Simulation summary

Ba₈RuNb₇O₂₈ (P1, No. 1)
functional: r²SCAN
B0: 50 GPa

K₂MgF₄ (I4/mmm, No. 139)
functional: r2SCAN+rVV10
B0: 57 GPa

Nd₂Zn₁₅Ge₂ (R-3m, No. 166)
functional: PBEsol
heat of formation: -0.23 eV atom⁻¹

Ba2HfO4 (I4/mmm), (001) surface
functional: r²SCAN
ionisation energy: 3.82 eV

Cu2ZnSiTe2S2 (C2)
functional: r²SCAN
heat of formation: -0.41 eV atom⁻¹

SmNiSi₂ (Cmcm, No. 63)
functional: r²SCAN
B0: 127 GPa

Tl2HgSnSe4 (I-42m), start: r²SCAN
functional: G0W0@r2SCAN
minimum direct band gap Eg (G0W0 on r2SCAN): 1.54 eV
direct QP gap minus fundamental QP gap (G_0W_0 from r2SCAN): 0.08 eV
experiment: band gap 1.26 eV

NiRh2 (Immm), (011) surface
functional: r²SCAN
surface formation energy: 2.41 J/m²

TiZnAl₂(111) surface (P4/mmm, No. 123)
functional: RPBE
remark: on (111), C next to Ti, O to Al, Ti and Zn
final-state energy EFS for CO₂ dissociation (adjacent fragments, RPBE): -1.30 eV

Zr₅Se₈ (C2/m, No. 12)
functional: r²SCAN
calculated bandgap energy: 0.00 eV

ZnOsO4 (Cmmm)
functional: r²SCAN
volume per atom: 10.8 Å^3/atom

Ba3Sb2O6 (P-1)
functional: r²SCAN
calculated smallest direct gap: 3.22 eV